Nb5Ba2O9 in P4/mmm, No. 123 | v2-sregTM | electronic density of states near the Fermi level (within about 0.4 eV) 0.198 states/eV per atom
ScSiO in R-3m, No. 166, on the lattice of YSiO | MS1 | strong-absorption onset (α = 10 μm⁻¹) 1.614 eV | reflectivity at 589 nm 36.33 % | refractive index n (λ = 589 nm) 3.751 | extinction coefficient k at 589 nm 0.997 | refractive index n (λ = 193 nm) 1.748 | extinction coefficient k at 193 nm 1.889
RuLuSr2O6 in P4/mmm, No. 123 | SevenNet-l3i5 (machine-learned potential) (remark: not the ground state) | volume 13.9 Å³ per atom; vs experiment: RuLuSr2O6 (P21/c): volume = 13.36 Å³/atom (diffraction)
SnAg2MgS4 in I222, No. 23 | r2SCAN | directional harmonic mean hole mass ⟨1/mh*⟩⁻¹ 0.535 m₀
Sn3HfO8 in C222, on the lattice of Sn3GeO8 | SG4 | me* 0.34 m₀
GaCuSi2O6 in R3, No. 146, at 10 GPa | HSE06 (remark: doubtful) | directional harmonic mean hole mass ⟨1/mh*⟩⁻¹ 4.056 m₀
Cu3Ta in Fm-3m, No. 225 | PET-OMAD-S (machine-learned potential) (remark: without LO-TO splitting) | highest phonon wavenumber at q = 0 (without LO–TO splitting) 219 1/cm
Ga2Ba3O6 in I4/mmm, No. 139, at 20 GPa | HSE06 | computed Eg 2.97 eV
Pd2PtC2 in C2, -1.5% biaxial strain in the (010) plane | r2SCAN | longest center-to-vertex distance in the Pd coordination polyhedron 2.230 Å | strain perpendicular to the (010) plane 2.280 %
AcCsSe2 in P6_3/mmc, No. 194 | PBEsol | B0 32 GPa
pyrite-type GeN2, -1% biaxial strain in the (001) plane | HSEsol | computed minimum direct energy gap 4.521 eV
AlCd2AgSe4 in I-42m, No. 121 | LDA | directional harmonic mean hole mass ⟨1/mh*⟩⁻¹ 0.284 m₀ | GH 15.73 GPa | modulus of elasticity (Hill average) 43.59 GPa | C11 78.34 GPa | C12 59.35 GPa
TaTe2 in R3m, at 6 GPa | r2SCAN+D3(BJ) | electronic density of states near the Fermi level (within about 0.2 eV) 0.779 states/eV per atom | ⟨vF⟩ 3.033 10⁵ m/s | GH 43.00 GPa | modulus of elasticity (Hill average) 108.3 GPa | C11 154.5 GPa | C12 52.52 GPa
SnMg7 in Fm-3m, No. 225, +1% biaxial strain in the (001) plane | HSEsol | computed Eg 0.00 eV
Al3Ti4 in P6/mmm, No. 191, -1% uniaxial strain along [11-20] | r2SCAN | average Poisson strain 0.175 %
ZnBe2PbSe4 in Pm, No. 6 | HSE06 (remark: doubtful: it includes the strain energy of another functional's geometry) | ΔEf -0.61 eV per atom